intermetallic SrPd₂Be₂ (space group Fddd, No. 70) by GGA-PBE → volumetric mass density 5.90 g cm⁻³, signed distance to the hull of all other phases (positive above) 69 meV atom⁻¹, atomization energy per atom 3.74 eV atom⁻¹, density of states at the Fermi energy 0.28 per eV per atom
Na2MnGeO4 (space group Pc) by PBEsol+DMFT at 600 K → magnetic-ion share of the DOS at whichever edge of that gap has the smaller share 0.0 %
calcium zirconium oxide (space group R3̄, No. 148) by HSE06 hybrid DFT → atomic volume 13.6 Å³ per atom [experimental value: CaZrO3 (Pm-3m): volume = 12.99 Å³/atom (diffraction)]
Bi₃Al₂Te₃Br₉ (space group Cm, No. 8), orbitals: Al Bi Br Te by r²SCAN+D4 → E_exf per unit area 24.3 meV Å⁻², relative Al-s weight at the valence band edge of the isolated layer 0.0 %, Al p-orbital character of the VBM in the freestanding monolayer 0.0 %, relative Bi-s weight at the valence band edge of the isolated layer 0.0 %, Bi p-orbital character of the VBM in the freestanding monolayer 0.0 %, relative Br-s weight at the valence band edge of the isolated layer 0.0 %
copper tin bromide (Cu₂SnBr₆) (space group P1̄, No. 2) by r²SCAN+rVV10 → atomic volume 26.6 Å³ per atom
Fe₂SbO₆ (space group P2₁, No. 4) by r2SCAN meta-GGA → magnetization M 0.00 μB/atom
LaCo9Si4 (space group I4/mcm) by r2SCAN meta-GGA → volumetric mass density 7.49 g cm⁻³, signed distance to the hull of all other phases (positive above) -15 meV atom⁻¹, atomization energy per atom 5.04 eV atom⁻¹, density of states at the Fermi energy 0.39 per eV per atom
barium manganese nickel arsenide (Ba₃Mn₂Ni₄As₆) (space group I4/mmm, No. 139) by r2SCAN meta-GGA → volumetric mass density 6.31 g cm⁻³, signed distance to the hull of all other phases (positive above) 4 meV atom⁻¹, atomization energy per atom 4.05 eV atom⁻¹, density of states at the Fermi energy 0.50 per eV per atom